Eu(CH3ON)2(HCO2)3 (C2): calculated and measured properties

### Volume
| source | value | notes |
|---|---|---|
| r²SCAN | 10.3 Å³/atom | calculated |
| measured | 10.27 Å³/atom | 293 K, diffraction |